DFT results

compound & space group & system & method & volume [Å³ per atom] & lab value \\
\hline
InTlAl3Sb5 & #44 & - & PET-OMat-S (machine-learned potential) & 33 & - \\
ordered InP0.75Sb0.25 & #38 & (100) in-plane biaxial strain of -0.75% & PET-MAD-S 1.6 (machine-learned potential) & 28 & - \\
In5N4P & R3m & at 20 GPa & WC & 15 & - \\
Cd3HgZn2Te6 & P3m1 & at 1 GPa & vdW-DF-C09 & 32 & - \\
monoclinic wolframite ScNbO4 & - & (001) in-plane biaxial strain of +1% & DFT-r2SCAN & 12 & - \\
HfZn2 & #191 & - & DFT-r2SCAN & 16 & HfZn2 (Fd-3m): volume = 16.34 Å³/atom (diffraction) \\
thortveitite-type Sc2Ge2O7 & - & (100) in-plane biaxial strain of +0.75% & MS1 & 13 & - \\
antiperovskite Gd3AlC & - & (001) in-plane biaxial strain of -3.6% & DFT-HSE06 & 23 & - \\
Cs2Al2P2S & #12 & (001) in-plane biaxial strain of +1% & PBEsol+D3(BJ) & 26 & - \\
ordered Rb0.5K0.5Br & #225 & - & DFT (LDA) & 30 & - \\
NbIrCo2 & #123 & (110) in-plane biaxial strain of -0.8% & HSEsol & 12 & - \\
Ta2Pd & #129 & - & MACE-MPA-0 (machine-learned potential) & 17 & - \\
AuGaSe2 & #122 & - & r2SCAN+D3(BJ)-ATM & 24 & - \\
Al4CS2O2 & #36 & - & rMS-RPBEl & 17 & - \\
Zr3Au2Cd & #123 & - & HSE03+SOC & 20 & - \\
In2GaAlAsP3 & #8 & - & DFT-r2SCAN & 24 & - \\
Pd3Au & #139 & - & LAK & 17 & - \\
YFAt2 & #8 & - & r2SCAN+rVV10 & 30 & - \\
LaZnPO & #166 & uniaxial strain ε = -1.5% along [11-20] & MACE-MPA-0 (machine-learned potential) & 19 & - \\
MgZnSb2O7 & #5 & - & r2SCAN+D3(BJ)-ATM & 14 & - \\
Mg2YNi2 & #139 & - & PET-OMat-S (machine-learned potential) & 18 & - \\
MgCd3Se2S2 & #35 & - & WC & 26 & - \\
Ga4Se7S & P1 & - & DFT-r2SCAN & 26 & - \\
BaSrAsI & #160 & - & MACE-MPA-0 (machine-learned potential) & 39 & - \\
Ga4P2AsSb & Pmm2 & - & DFT (LDA) & 22 & - \\
AgAl & #67 & - & r2SCAN+SOC & 16 & AgAl (R-3m): volume = 17.18 Å³/atom (diffraction) \\
ordered Ga0.4Al0.6As & #8 & - & PET-OMat-S (machine-learned potential) & 24 & - \\
ZrTa5C6 & #164 & - & DFT-r2SCAN & 11 & - \\
Lu3Al & Pm-3m & - & PET-OMAD-S (machine-learned potential) & 24 & - \\
YNi3Cu2 & #191 & (0001) in-plane biaxial strain of -0.75% & vdW-DF3-opt2 & 13 & - \\
3R-TaSe2 & - & at a pressure of 4 GPa & HSE06+D3(BJ) & 19 & TaSe2 (P63/mmc) at ambient pressure: volume = 21.58 Å³/atom (diffraction) \\
ordered Ga0.5Al0.5N & #166 & at a pressure of 4 GPa & SevenNet-l3i5 (machine-learned potential) & 9 & - \\